Within SevenNet-l3i5 (machine-learned potential), CaPdAg4 (space group F-43m) (+1% equibiaxial strain in (111), other strain components zero) (remark: without LO-TO splitting) is found to have a highest optical phonon frequency at Γ of 225 cm-1. Sr2CaPbTe4 (space group P2/m) (+0.5% uniaxial deformation along [001]) was studied in GGA-PBEsol (remark: without LO-TO splitting), where its highest optical phonon frequency at Γ equals 175 cm-1. KNa2SbSeS3 (space group Cm) was studied in GW (G0W0@r2SCAN), where its calculated band gap equals 3.82 eV. Sc4P3Se (space group Pm-3m) was studied in LDA, where its bulk elastic modulus equals 110 GPa. Ti2CuAl3 (space group Pm) was studied in r²SCAN, where its theoretical density equals 4.335 g cm⁻³, its average nearest-neighbour interatomic distance equals 2.602 Å, its lattice parameter a equals 4.458 Å, its unit cell dimension b equals 3.067 Å, its lattice constant c equals 7.090 Å and its conventional unit-cell parameter β equals 108.3 °. Within r²SCAN, Be3N2 (space group P63/mmc) is found to have a lowest q = 0 optical phonon frequency ν_opt (minus sign if imaginary) of 247.8 cm-1, a mean electronic dielectric constant ε∞ of 4.494, a n∞ (orientational average) of 2.120 and an extraordinary minus ordinary refractive index of 0.172. BaTiRuAs2 (space group I-4m2) was studied in SevenNet-0 (machine-learned potential), where its ΔEf equals -0.90 eV atom⁻¹. Within LDA, Cs2NaGaH6 (space group Fm-3m) is found to have a static relative permittivity of 10.2. ReRhCoSi (space group F-43m) was studied in r²SCAN, where its density of states within about 0.2 eV of the Fermi energy equals 0.638 states/eV per atom, its mean Fermi speed equals 3.456 10⁵ m/s, its spin polarisation near the Fermi level equals -16.79 % and its largest on-site spin moment equals 1.884 μ_B. In the lab, unstrained SiC (R3m) shows a volume of 10.36 Å³/atom (diffraction). Within BEEF-vdW, SiC (space group P3m1) (+1.5% biaxial strain in the (11-20) plane) is found to have a volume of 10.7 Å3/atom. MnNbPt2 (space group P4/mmm) was studied in HSE, where its ΔEf equals -0.64 eV atom⁻¹. Within PET-OMat-S (machine-learned potential), ordered CaMnRhAs1.5P0.5 (space group C2) is found to have a GH of 45.84 GPa, a Hill Young's modulus EH of 114.4 GPa, a max. Γ phonon freq. (computed cell) of 375.5 cm-1, a formation energy referenced to the I-4m2 phases of CaMnRhP2 and CaMnRhAs2 of 3.429 meV atom⁻¹, a Poisson's ratio (Hill) of 0.248 and a polycrystalline longitudinal sound velocity of 4.663 km s⁻¹. Within M08-HX, ordered In0.5Ga0.125Al0.375As (space group P-4m2) is found to have a calculated minimum vertical band gap of 3.698 eV. Within r²SCAN, Ga2Al2N3Sb (space group Cmm2) is found to have a theoretical density of 5.091 g cm⁻³, an average nearest-neighbour interatomic distance of 2.049 Å, a lattice parameter a of 6.741 Å, a unit cell dimension b of 7.065 Å, a lattice constant c of 4.892 Å and a ⟨dNN⟩ (Sb site, 4-fold coordination) of 2.437 Å. Within r²SCAN, Au3Cd (space group Pm-3m) is found to have a lattice parameter a of 4.163 Å, a theoretical density of 16.19 g cm⁻³ and an average nearest-neighbour interatomic distance of 2.944 Å. Within OFR2, SiSbH (space group R3m) is found to have a conduction-band effective mass of 0.31 mₑ.